Simulation summary

With DFT (r2SCAN), we obtain for the (11-20) surface of Mg2SSe in R3m (8.3 Å film) a valence band maximum below the vacuum level of 6.53 eV.
Calculations on a free-standing 2D crystal of F4Pb in No. 139 (3-layer) with PBE+D3(BJ) yield a valence band maximum below the vacuum level of 10.57 eV.
With DFT (r2SCAN), we obtain for a slab model of the (100) surface of O2Si (with a thickness of about 8 Å) a valence band maximum below the vacuum level of 9.10 eV.
With DFT-PBE, we obtain for the (010) ordered Sb2Se0.5Te2.5 surface in No. 8 (8.5 Å thin film) a valence band maximum below the vacuum level of 4.95 eV.
Calculations on the (11-20) AlGaNP surface in No. 160 (3.5 Å thin film) with PBE+D3(BJ) yield a valence band maximum below the vacuum level of 5.86 eV.
Calculations on a free-standing 2D crystal of CdMoO6Te in No. 113 (number of layers: 1) with TPSS yield a valence band maximum below the vacuum level of 8.11 eV.
With hybrid DFT (HSE06), we obtain for a free-standing 2D crystal of S2Zr (biaxial strain ε_∥ = -0.75%) a valence band maximum below the vacuum level of 6.91 eV.
Calculations on a slab model of the (001) surface of BaCl2 (roughly 9 Å in thickness, outermost Cl sites occupied by F) with optB88-vdW yield a valence band maximum below the vacuum level of 6.34 eV.
Calculations on the (010) surface of Ba3Zn2As4 in C2/m (9.0 Å film) with optB86b-vdW yield a valence band maximum below the vacuum level of 3.24 eV.
With DFT (r2SCAN), we obtain for the (11-20) As4CdGa4S surface in No. 160 (8.0 Å thin film) a valence band maximum below the vacuum level of 5.39 eV.
With DFT (LDA), we obtain for the (001) O5Ta2 surface in No. 12 (13.8 Å thin film) a valence band maximum below the vacuum level of 6.73 eV.
With DFT (r2SCAN), we obtain for the (100) CoGeIrSi surface in No. 4 (4.6 Å thin film) a valence band maximum below the vacuum level of 4.86 eV.
With DFT-PBEsol, we obtain for the (110) Be3O4Zn surface in No. 38 (3.9 Å thin film) a valence band maximum below the vacuum level of 6.57 eV.
Calculations on the (11-20) ordered Cs0.5Na0.5Cl surface in No. 166 (8.9 Å thin film) with HSE06@PBE yield a valence band maximum below the vacuum level of 6.90 eV.
With PBE+D3, we obtain for the (010) AsCd surface in No. 61 (7.8 Å thin film) a valence band maximum below the vacuum level of 4.46 eV.
With HSE06@PBE, we obtain for the (110) zinc blende SZn surface (3.9 Å thin film) a valence band maximum below the vacuum level of 6.99 eV. Experiment gives it an ionisation energy of 7.5 eV ((110) face, photoemission).